DFT results

TbNiGe3 (Cmmm) by r2SCAN -> K0 108 GPa
CoFeRe₂Si₂ (Ama2, no. 40) by r2SCAN -> K0 324 GPa
AsNiTi₂ (Pmn2₁, no. 31) by PBE -> K0 147 GPa
Al₂O₆SbTl (C2/m, no. 12) by r2SCAN+rVV10 -> K0 77 GPa
BNi₃Pd₃Si₂ (P6̄2m, no. 189) by r2SCAN -> K0 221 GPa
CLi₂O₃ (C2/m, no. 12) by r2SCAN+rVV10 -> K0 43 GPa; vs measured: CLi2O3 (C2/c): bulk modulus = 31.5 GPa (powder, high-pressure neutron diffraction)
Mn3Ru (P4/mmm) by r2SCAN -> K0 134 GPa
CuIrLi₂Zn₂ (P3m1, no. 156) by r2SCAN -> K0 97 GPa